Within DFT-r2SCAN, NpSe2 (space group Cmcm) is found to have an average volume per atom of 25.6 Å³ per atom.
Within DFT-r2SCAN, Tb6OsIr (space group Pmc2_1) (remark: 4f moments left out) is found to have a magnetic moment per atom of 0.00 Bohr magnetons per atom.
Within DFT-HSE06, Cs2TlGaF6 (space group Fm-3m) is found to have a theoretical minimum direct energy gap of 6.56 eV.
Within DFT-r2SCAN, NiBe8B (space group R3m) is found to have a calculated density of 2.99 g/cc, a cohesive energy Ec of 4.16 eV per atom and a total density of states (TDOS) at EF of 0.17 per eV per atom.
ScFe4Si8 (space group I4/mmm) was studied in DFT-r2SCAN, where its formation energy per atom equals -0.16 eV per atom.
Ba3Mg2Sb2Te2 (space group R-3m) was studied in DFT-HSE06, where its theoretical energy band gap equals 1.60 eV.
Within r2SCAN+U, Li3Ni4NbO8 (space group C2/m) is found to have an average volume per atom of 9.3 Å³ per atom.
Experimentally, MnS (F-43m) has a volume of 21.95 Å³/atom (diffraction). MnS (space group R-3m) was studied in r2SCAN+rVV10, where its average volume per atom equals 20.9 Å³ per atom.
CuGa5Te8 (space group P-42m) was studied in DFT-HSE06, where its theoretical minimum direct energy gap equals 1.00 eV.
Within DFT-r2SCAN, Lu2MnFeO6 (space group P2_1/c) is found to have a calculated density of 8.49 g/cc and a cohesive energy Ec of 6.24 eV per atom.
Cs2SrMgBi2 (space group Ibam) was studied in r2SCAN+rVV10, where its K0 equals 17 GPa.
Rb2FeO3 (space group Cmcm) was studied in r2SCAN+U (remark: the magnetic order is undecided), where its magnetic moment per atom equals 0.67 Bohr magnetons per atom.
Within the Hubbard-I limit (on PBEsol, with multiplets scaled as the lanthanides' are), U2Ni3Si6 (space group Cmmm) is found to have a valence of the f ion in the Hubbard-I limit of 4 and a valence-band-to-f charge-transfer energy in the Hubbard-I approximation of 0.3 eV.
Within r2SCAN+rVV10, RbLiMn2P2 (space group P-3m1) is found to have a formation energy per atom of -0.64 eV per atom.
Within DFT-r2SCAN, Y2Mo3Si4 (space group P21/c) is found to have a calculated density of 6.36 g/cc, an E_compound − E_competing phases of 7 meV/atom, a cohesive energy Ec of 5.55 eV per atom and a total density of states (TDOS) at EF of 0.32 per eV per atom.
Within DFT-r2SCAN, SbAsS3 (space group P2_1/c) is found to have a magnetic moment per atom of 0.00 Bohr magnetons per atom.
In experiments on AgO (P21/c), the formation enthalpy is -24.3 kJ/mol for Ag2O2 (single crystal, 298 K). AgO (space group P21/c) was studied in DFT-HSE06, where its formation energy per atom equals 0.10 eV per atom.
Ba3Zr2TeO9 (space group P-3m1) was studied in DFT-r2SCAN, where its calculated density equals 6.27 g/cc and its cohesive energy Ec equals 6.02 eV per atom.
Within PBEsol+DMFT at 600 K, paramagnetic, ErFe3(BO3)4 (space group R32) (remark: 4f moments left out; 4f levels left out) is found to have a largest instantaneous local magnetic moment along one axis from DMFT of 4.74 μB, a largest persistent on-site moment along one axis in the paramagnetic DMFT solution of 4.7 μB and a paramagnetic DFT+DMFT gap of 4.4 eV.
Within DFT-r2SCAN, Ti5V2Re (space group I4/mmm) is found to have a max. atomic moment of 2.01 μB, a saturation magnetization of 0.00 T, an abs(P(EF)) of 0.0 % and an energy advantage of parallel spin alignment over the best alternative arrangement of -152 meV per magnetic atom.
Within DFT-r2SCAN, Tl3Cu8S8 (space group Imm2) (non-spin-polarized) is found to have a calculated density of 6.38 g/cc, a cohesive energy Ec of 3.53 eV per atom and a total density of states (TDOS) at EF of 0.614 per eV per atom.
Within DD-r2SCANH, Cs3Er2Sb3 (space group Cmcm) (remark: 4f levels left out) is found to have an offset of the lowest direct gap above the band gap computed with DD-r²SCANH of 0.07 eV.
Ni3Sn2 (space group Pnma) was studied in DFT-PBE, where its theoretical energy band gap equals 0.00 eV.
Fe4Mo3O13 (space group P1) was studied in r2SCAN+U, where its max. atomic moment equals 3.32 μB, its saturation magnetization equals 0.00 T and its energy advantage of parallel spin alignment over the best alternative arrangement equals -11 meV per magnetic atom.